With r2SCAN, we obtain for Y4SiO8 (space group C2/m) (remark: doubtful) a harmonic mean of the directional hole effective masses of 4.324 m_e.
With MACE-MPA-0+D3(BJ) (machine-learned potential), we obtain for BeCu₂I₄ (space group I4̄2m) a frequency of the lowest Γ-point optical mode (negative values denote imaginary frequencies) of 46.77 1/cm.
Calculations on TiSn₃S₄Te₄ (space group C2) with PBEsol yield a DOS within ~0.4 eV of EF of 0.412 states/eV per atom.
With r2SCAN, we obtain for Sc₄In₃Te (space group Cmmm) a unit-cell parameter a of 9.495 angstrom, a cell parameter along the b axis of 11.80 angstrom, a unit cell dimension c of 3.609 angstrom, a mass per unit volume of 5.355 g/cm³ and a ⟨dNN⟩ of 2.922 angstrom.
With PBEsol+SOC, we obtain for UBi₂O₆ (space group P3̄m1) (+1.5% biaxial strain in the (0001) plane, other dimensions held) a calculated lowest direct bandgap of 1.628 eV.
Calculations on C6N6O3 (space group P21) with r2SCANh yield a calculated band gap of 3.6 eV.
With HSE06, we obtain for MgIn₂SnN₄ (space group Pmm2) a calculated band gap of 0.9 eV.
Calculations on Pb₄SSe₂Te (space group I4̄2m) with PET-MAD-S 1.6 (machine-learned potential) (remark: without LO-TO splitting) yield a highest-frequency Γ mode without LO–TO splitting of 169 1/cm.
Calculations on CsMnVF₆ (space group P312) with r2SCAN (remark: doubtful: the run may have ended in a false, metastable or unconverged electronic or spin state) yield a calculated band gap of 0.0 eV.
Calculations on ZrS₃ (space group Cmcm) (at 4.5 GPa) with r2SCAN+D3(BJ) yield a unit-cell parameter a of 5.005 angstrom, a cell parameter along the b axis of 17.40 angstrom, a unit cell dimension c of 3.582 angstrom, a mass per unit volume of 3.992 g/cm³ and a ⟨dNN⟩ of 2.324 angstrom. Experiment gives ZrS3 (monoclinic, P21/m) at ambient pressure a density of 3.66 g/cm³ (298 K).
With PBEsol, we obtain for half-Heusler ErNiSb (space group F4̄3m) a magnetic moment per atom of 1.0 μB/atom.
Calculations on AgNi₃Cu₃Al (space group R3m) with MACE-MPA-0 (machine-learned potential) yield a frequency of the lowest Γ-point optical mode (negative values denote imaginary frequencies) of 80.86 1/cm.
With HSEsol, we obtain for Y₂Au₄In₃ (space group P3̄m1) a calculated band gap of 0.0 eV.
With r2SCAN, we obtain for ScNb₄ (space group C2/m) a calculated band gap of 0.0 eV.
With r2SCAN, we obtain for Pt₇Ni₄ (space group P1̄) a degree of spin polarisation around EF of -46.28 % and a maximum local spin moment of 1.020 μB.
Calculations on CoNi₅O₈ (space group F4̄3m) (+2% biaxial strain in the (111) plane, other dimensions held) with PBEsol (remark: doubtful) yield a DOS within ~0.4 eV of EF of 0.758 states/eV per atom, a maximum local spin moment of 0.574 μB, an E(ε) − E(0) of 60.17 meV atom⁻¹ and a degree of spin polarisation around EF of -81.04 %.
With LDA, we obtain for CsTlNaYCl₆ (space group F4̄3m) an E_f of -2.1 eV per atom.
With r2SCAN, we obtain for UCuAs₂ (space group P4/nmm) (+1% biaxial strain in the (001) plane) a calculated band gap of 0.0 eV.
Calculations on NaAuI₆ (space group P1̄) with PBEsol (remark: without LO-TO splitting) yield a highest-frequency Γ mode without LO–TO splitting of 182 1/cm.
With PBEsol, we obtain for V₄NbCN₄ (space group R3m) a V/N of 9 A^3/atom.
With PBEsol, we obtain for In₆AlP₅Sb₂ (space group R3m) an E_f of -0.1 eV per atom.
Calculations on PdInSn (space group P4mm) (at 4 GPa) with r2SCAN yield a V/N of 20 A^3/atom.
With PBEsol+D3(BJ), we obtain for Xe (space group P6₃/mmc) (at 4 GPa) a harmonic mean of the directional hole effective masses of 0.780 m_e.
With PBEsol, we obtain for Hf2CrRh (space group P4/mmm) (on the lattice of Ti2CrRh) a DOS within ~0.2 eV of EF of 0.716 states/eV per atom and an average vF of 3.584 10⁵ m/s.
Calculations on Ba₂Sc₂O₅ (space group C2/m) with rigid-ion Morse (force field) (remark: without LO-TO splitting) yield a highest-frequency Γ mode without LO–TO splitting of 753 1/cm.
With LAK, we obtain for Mn2AlPt (space group P4/mmm) (remark: not the ground state) an E_f of -0.6 eV per atom.
Calculations on rock-salt TiC (space group Fm-3m) with PET-OMAD-S (machine-learned potential) yield a V/N of 10 A^3/atom. In the lab, it shows a volume of 10.13 Å³/atom (diffraction).
With PBEsol, we obtain for MnFe5Ni2 (space group P42/mmc) an E_f of 0.1 eV per atom.
With r2SCAN, we obtain for Cd₃HgS₂Te₂ (space group Pmm2) a polycrystalline shear wave velocity of 1.558 km s⁻¹ and an elastic Debye temperature θD of 167.9 K.
With PBEsol, we obtain for WMoRuCo3 (space group R3m) a magnetic moment per atom of 0.4 μB/atom.
With PBEsol+DMFT, we obtain for Sc₂Ni₂Zn (space group Immm) a largest paramagnetic-state d-shell local moment at long times of 0.015 μB, a maximum equal-time d-shell moment of 0.987 μB and a quasiparticle mass enhancement factor m*/mb of 1.080.
Calculations on In₆N₅As (space group P31m) with GFN1-xTB (tight binding) yield a V/N of 18 A^3/atom.